Calculations on MgAl2TiO6 in R-3 with DFT-PBEsol yield a calculated minimum direct band gap of 3.442 eV. With DFT (LDA), we obtain for B3N2P in I-4m2 a calculated minimum direct band gap of 1.564 eV. With r²SCAN0, we obtain for Hg6SeTe5 in P3m1 (lattice fixed to that of Cd6SeTe5) a calculated minimum direct band gap of 0.573 eV. Experiment gives unstrained ZnSnO3 (R-3) a band gap of 3.7 eV (powder, optical absorption). With DFT-HSE06, we obtain for ilmenite-type ZnSnO3 in R-3 (under uniaxial strain of +3.6% in the [0001] direction, other dimensions fixed) a calculated minimum direct band gap of 3.315 eV, a total energy per atom referenced to zero strain of 9.710 meV per atom and an applied uniaxial stress (σ > 0 for tension) of 7.288 GPa. In the lab, unstrained Sc2Se3 (Fddd) shows a band gap of 2.13 eV. With DFT-HSE06, we obtain for Sc2Se3 in Immm (under uniaxial strain of +1% in the [010] direction) a calculated minimum direct band gap of 2.218 eV. Calculations on Ga4Al3P4As3 in R3m with DFT-HSE06 yield a calculated minimum direct band gap of 2.053 eV and a hole conductivity effective mass (directional harmonic mean) of 0.278 m_0. Calculations on MgZrN2 in R-3m (biaxial ε∥ = +2%, (0001) plane) with LC-ωPBE yield a calculated minimum direct band gap of 8.196 eV. As measured, unstrained CdF2 (Fm-3m) has a smallest direct gap of 8.4 eV. Calculations on fluorite CdF2 (under uniaxial strain of -1.5% in the [111] direction) with evGW@r²SCAN yield a calculated minimum direct band gap of 7.656 eV. Calculations on ScGaAl2N4 in Cmmm (under 16 GPa) with DFT-HSE06 yield a calculated minimum direct band gap of 3.594 eV. With SCAN+rVV10, we obtain for AsOCl in P4/nmm a calculated minimum direct band gap of 2.482 eV. With DFT-HSE06, we obtain for CdZn7O8 in P3m1 a calculated minimum direct band gap of 1.692 eV. With TASK, we obtain for uzonite (As4S5) (under 4 GPa) a calculated minimum direct band gap of 2.341 eV. With DFT-HSE06, we obtain for CdGe2Br6 in C2/m a calculated minimum direct band gap of 3.380 eV. With HSE06+D3, we obtain for TaSe2H in R3m (on the lattice of TaS2H) a calculated minimum direct band gap of 2.820 eV. With DFT-r2SCAN, we obtain for AgC2N3 in Pnma (-2% uniaxial strain along [001]) a calculated minimum direct band gap of 4.107 eV. As measured, unstrained MgSiP2 (chalcopyrite, I-42d) has a band gap of 2.03 eV (298 K, pseudodirect, E perpendicular to c, photoconductivity). With M06-SX, we obtain for chalcopyrite MgSiP2 in I-42d (under uniaxial strain of +1% in the [100] direction) a calculated minimum direct band gap of 1.952 eV. When unstrained ZnSe (wurtzite, P63mc) is measured, the band gap is 2.83 eV. Calculations on hexagonal ZnSe (under uniaxial strain of +2% in the [1-100] direction) with DFT (LDA) yield a calculated minimum direct band gap of 1.010 eV. Experiment gives Bi2O3 (P-421c) a band gap of 2.58 eV (β, tetragonal). Calculations on tetragonal beta-Bi2O3 with DD-r²SCANH yield a calculated minimum direct band gap of 3.163 eV. Calculations on Mg3Ga2O6 in R3m with evGW0@r²SCAN yield a calculated minimum direct band gap of 4.913 eV. Calculations on K3Sr3P2Sb in P-62m with DFT-r2SCAN yield a calculated minimum direct band gap of 0.738 eV. Calculations on KHCl2 in R-3m with DD-r²SCANH yield a calculated minimum direct band gap of 9.220 eV. With DFT (LDA), we obtain for Cd4HgZnTe6 in P3m1 (remark: doubtful: the gap is so narrow that the bands may be crossed or inverted) a calculated minimum direct band gap of 0.092 eV. Calculations on AgZnAlS3 in Cm with r²SCAN+D4 yield a calculated minimum direct band gap of 1.919 eV. Calculations on La2Zr2O5Te2 in I4/mmm with MS0 yield a calculated minimum direct band gap of 1.284 eV. In the lab, unstrained MgSe (zinc blende, F-43m) shows a band gap of 4.05 eV (300 K). With DFT-HSE06, we obtain for rock-salt MgSe (under uniaxial strain of +1.2% in the [001] direction) a calculated minimum direct band gap of 3.460 eV. In experiments on unstrained BaF2 (fluorite, Fm-3m), the smallest direct gap is 11.0 eV (single crystal, Γ15-Γ1 interband transition, above exciton peak, reflection spectra). With GW (G0W0@r²SCAN), we obtain for cubic BaF2 (biaxial ε∥ = -1.6%, (110) plane) a calculated minimum direct band gap of 9.982 eV. Calculations on InGa4Sb5 in R3m (under 1.5 GPa) with DFT-HSE06 yield a calculated minimum direct band gap of 0.583 eV. Calculations on Ga2AlN2As in Cm with HISS+SOC (remark: doubtful) yield a calculated minimum direct band gap of 0.667 eV. With PBE0, we obtain for CuAu-ordered GaAlN2 in P-4m2 (at 7.5 GPa) a calculated minimum direct band gap of 5.189 eV. With DFT-r2SCAN, we obtain for In2BP3 in I-4m2 (-3.6% biaxial strain in (001), no Poisson relaxation) a calculated minimum direct band gap of 0.406 eV. With DFT-HSE06, we obtain for Sn2TaNbO7 in Cm (under uniaxial strain of +1% in the [001] direction) a calculated minimum direct band gap of 2.780 eV. With DFT-HSE06, we obtain for Rb2ZrCl2Br4 in C2/m (under uniaxial strain of +2% in the [010] direction) a calculated minimum direct band gap of 4.106 eV.